rock-salt lithium bromide (space group #225), at p = 10 GPa by DFT-HSE06 → calculated smallest direct gap 7.331 eV [measured: LiBr (NaCl structure, Fm-3m) at ambient pressure: band gap 7.6 eV]
tantalum carbide (space group #194), initially NiAs-type by PET-OMat-S (machine-learned potential) → shear modulus (Hill average) 141.9 GPa, Young's modulus (Hill average) 364.1 GPa, energy relative to the rocksalt structure 342.5 meV/atom [measured: TaC (Fm-3m): shear modulus 216 GPa (room-temperature experiment of Brown et al. 1966), Young's modulus 560 GPa]
B2 rubidium chloride, +2.4% uniaxial strain parallel to [110] by DFT-PBEsol → lowest optical phonon at the zone centre (negative if imaginary) 85.21 cm⁻¹, mean electronic relative permittivity 2.735 [measured: unstrained RbCl (Fm-3m): electronic permittivity 2.19]
Ge₅Sn₃ (space group #6), at p = 0.5 GPa by DFT-PBEsol → density of states within about 0.4 eV of the Fermi level 0.086 states/eV per atom
CdNi₂O₄ (space group #227), +1.5% biaxial strain parallel to (110) by DFT-PBEsol → net magnetic moment 0.28 μB per atom
HfSi3O8 (space group C2/m), on the lattice of TiSi3O8 by PBE0 → calculated smallest direct gap 6.245 eV
BaLaSi4 (space group P2/m) by PET-OMAD-S (machine-learned potential) → formation energy -0.49 eV per atom
Cu₂OS (space group #187), at p = 10 GPa by DFT-PBEsol → density of states within about 0.2 eV of the Fermi level 0.729 states/eV per atom, mean Fermi velocity 2.781 10⁵ m/s
antiperovskite rubidium auride oxide by DFT-PBE → formation energy -0.66 eV per atom
cadmium sulfide (space group #194) by r²SCAN+rVV10 → calculated band gap 1.25 eV [measured: CdS (phase not stated): band gap 2.4 eV (direct, bulk)]
N₂NbTi (space group #12), -3% biaxial strain parallel to (001) by DFT-PBEsol → density of states within about 0.4 eV of the Fermi level 0.419 states/eV per atom, energy relative to the unstrained cell 32.22 meV/atom, mean in-plane stress, positive in tension -17.84 GPa
Zn7S4Se3 (space group R3m) by DFT-PBE → hole mass (harmonic mean over directions) 0.371 m_e
MnFeNi6 (space group P4/mmm), +1.6% uniaxial strain along [001] by DFT-PBE → density of states within about 0.2 eV of the Fermi level 0.745 states/eV per atom, spin polarisation near the Fermi level -40.04 %, largest spin moment on one atom 3.379 μB, energy relative to the unstrained cell 1.498 meV/atom, uniaxial stress, positive in tension 2.660 GPa
Y2Zr2O7 (space group Fd-3m), -0.8% biaxial strain in the (001) plane by r²SCAN+rVV10 (remark: doubtful) → hole mass (harmonic mean over directions) 0.854 m_e
AuOSY (space group #156) by SevenNet-l3i5 (machine-learned potential) → volume 23.5 Å³ per atom
InN₅Sc₄ (space group #166), -1.5% biaxial strain parallel to (0001) by DFT-PBEsol → lattice constant a 3.145 Å, lattice constant c 39.07 Å, density 5.428 g/cm³, mean distance to the nearest neighbour 2.224 Å, shortest distance from In to its first shell of neighbours 2.282 Å, longest distance from In to its first shell of neighbours 2.282 Å
dhcp gold, uniaxially strained by +1.5% along [0001], zero transverse strain by DFT-PBEsol → mean Fermi velocity 12.94 10⁵ m/s, uniaxial stress, positive in tension 3.030 GPa
cuprous oxide (space group #166) by PET-OMat-S (machine-learned potential) (remark: doubtful: it relaxed to a cell whose proportions differ from the given one's by over 8%) → volume 22.5 Å³ per atom [measured: Cu2O (Pn-3m): volume 12.97 Å³/atom (diffraction)]
Al₂PSb (space group #156) by optB88-vdW (remark: doubtful: it includes the strain energy of another functional's geometry) → formation energy -0.41 eV per atom
O₄Se₂Ti₃ (space group #5) by DFT-PBE → shortest distance from Se to its first shell of neighbours 2.410 Å, longest distance from Se to its first shell of neighbours 2.423 Å
GeSi₅W₃ (space group #42), -3% uniaxial strain parallel to [001] by WC → volume 13.5 Å³ per atom
SnSSe, sheet, +1.5% biaxial strain in its plane by PBE+SOC → calculated smallest direct gap 1.348 eV
Al₄AsP₃ (space group #121), -1% biaxial strain parallel to (001) by DFT-PBEsol (remark: without LO-TO splitting) → highest zone-center phonon frequency 436 cm⁻¹
3C-silicon carbide (space group #216) by DFT-PBEsol → energy relative to the P3m1 structure 0.16 meV/atom